- NbTe [P6̄m2, No. 187]: DFT (LDA) density of states within about 0.2 eV of the Fermi level 0.672 states/eV per atom, mean Fermi velocity 4.541 10⁵ m/s
- Re₅Ga [Cmmm, No. 65], +3% (100) biaxial strain: DFT (r2SCAN) (remark: without LO-TO splitting) highest zone-center phonon frequency 200 cm⁻¹
- WRu₂VC₄ [Pmm2, No. 25]: r2SCAN-L density of states within about 0.2 eV of the Fermi level 0.216 states/eV per atom
- Ca₂NI [P6₃/mmc, No. 194], +3% (101̄0) biaxial strain: DFT (r2SCAN) lattice constant c 14.95 Å, density 3.858 g/cm³, mean distance to the nearest neighbour 2.683 Å, shortest distance from Ca to its first shell of neighbours 2.462 Å, longest distance from Ca to its first shell of neighbours 2.555 Å, strain normal to the (10-10) plane -1.397 %
- TaP [P6̄2m, No. 189]: DFT (r2SCAN) (remark: without LO-TO splitting) highest zone-center phonon frequency 422 cm⁻¹ [expt.: TaP (I41md): highest zone-centre phonon = 411 cm⁻¹ (single crystal, Raman at room temperature)]
- SrGa₄O₇ [C2/c, No. 15], +0.75% [010] uniaxial strain: DFT (r2SCAN) lowest optical phonon at the zone centre (negative if imaginary) 74.63 cm⁻¹, mean electronic relative permittivity 3.110, long-wavelength refractive index (mean over directions) 1.764
- Al₇As₂Sb₅ [R3m, No. 160], -2% [112̄0] uniaxial strain: hybrid DFT (HSE06) lowest optical phonon at the zone centre (negative if imaginary) 32.90 cm⁻¹
- WC [Cmcm, No. 63]: RPA@r2SCAN (remark: doubtful: it includes the strain energy of another functional's geometry) formation energy 0.35 eV per atom [expt.: WC (P-6m2): formation enthalpy = -40.47 kJ/mol, or -0.2097 eV/atom (298.15 K)]